Calculated properties

Formula & Space group & Case & Functional & Remark & Result & measured \\
\hline
O5 Sn1 W1 & Pm, no. 6 & - & PET-OMAD-S+D3(BJ) (machine-learned potential) & - & cell volume per atom 13.3 Å3/atom & - \\
TaMoS4 & P-6m2 & +3% biaxial strain in the (0001) plane & rSCAN & - & calculated bandgap energy 0.00 eV & - \\
AlN & Fm-3m & - & DFT (r2SCAN) & - & cell volume per atom 8.2 Å3/atom & AlN (P63mc): volume 10.43 Å³/atom (diffraction) \\
SnGe7Si2 & R3m & - & DFT (PBE) & - & N(E) within ~0.2 eV of E$_{F}$ 0.051 states/eV per atom & - \\
ordered W$_{0.5}$Mo$_{0.5}$N & P$\bar{3}$m1, no. 164 & - & DFT (LDA) & doubtful: it includes the strain energy of another functional's geometry & E$_{form}$ -0.72 eV/atom & - \\
ordered Ge$_{0.5}$Si$_{0.5}$O$_{2}$ & P6$_{3}$mc, no. 186 & - & LDA+U & - & CBM effective mass 0.62 m_e & - \\
Ba2 Cu3 O8 Y1 & P4/mmm, no. 123 & +1.5% biaxial strain in the (100) plane & PET-OMat-S (machine-learned potential) & - & cell volume per atom 13.0 Å3/atom & - \\
La1 Pt5 & P6/mmm, no. 191 & - & DFT (PBE) & doubtful: it includes the strain energy of another functional's geometry & E$_{form}$ -0.70 eV/atom & - \\
Fe1 Mg1 O8 Ti4 & F$\bar{4}$3m, no. 216 & - & DFT (PBEsol) & doubtful & N(E) within ~0.4 eV of E$_{F}$ 0.607 states/eV per atom; maximum atom-resolved spin moment 3.106 μ_B & - \\
ordered Ta$_{0.4}$Nb$_{0.6}$As & C2/m, no. 12 & - & DFT (PBEsol) & - & N(E) within ~0.2 eV of E$_{F}$ 0.603 states/eV per atom & - \\
Cu3Au-type Pt$_{3}$In & - & - & DFT (PBE) & - & cell volume per atom 16.6 Å3/atom & volume 15.86 Å³/atom (diffraction) \\
Hf1 N3 W1 Zr1 & P3m1, no. 156 & - & DFT (PBEsol) & - & cell volume per atom 11.0 Å3/atom & - \\
Br1 Cs3 I2 & C2/m, no. 12 & +3% biaxial strain in the (010) plane & HSE06@PBE & - & calculated minimum vertical band gap 4.758 eV & - \\
V4In2BO & P-3m1 & - & AM05 & - & Fermi-level density of states 0.720 states/eV per atom & - \\
Cs3 F7 Ti1 & P4/mbm, no. 127 & -2.4% biaxial strain in the (001) plane & PET-MAD-S 1.6 (machine-learned potential) & - & total energy per atom referenced to zero strain 2.869 meV/atom; mean in-plane normal stress in the tension-positive convention -1.015 GPa & - \\
S1 Se1 W1 & - & sheet & GFN1-xTB (tight binding) & without LO-TO splitting & highest Γ-point phonon frequency 411 1/cm & - \\